Calculations on lonsdaleite Si (+2% equibiaxial strain in (11$\bar{2}$0), other strain components zero) with SCC-DFTB (tight binding) (remark: without LO-TO splitting) yield a highest-frequency Γ mode without LO–TO splitting of 499 cm-1. Experimentally, unstrained Si (4-layer polytype, P63/mmc) has a highest zone-centre phonon of 516 cm⁻¹ (powder, Raman at room temperature).
With PBEsol, we obtain for NaAlH$_4$ (Cmcm) (remark: without LO-TO splitting) a highest-frequency Γ mode without LO–TO splitting of 1804 cm-1. Experiment gives NaAlH4 (I41/a) a highest zone-centre phonon of 1762 cm⁻¹ (Raman).
Calculations on MgS$_2$ (Pa$\bar{3}$) ((001) biaxial strain, ε = -2%) with r²SCAN (remark: without LO-TO splitting) yield a highest-frequency Γ mode without LO–TO splitting of 508 cm-1.
With r2SCAN+D3(BJ), we obtain for TaNb3Se2 (P4mm) (+3% biaxial strain in the (001) plane, other dimensions held) (remark: without LO-TO splitting) a highest-frequency Γ mode without LO–TO splitting of 256 cm-1.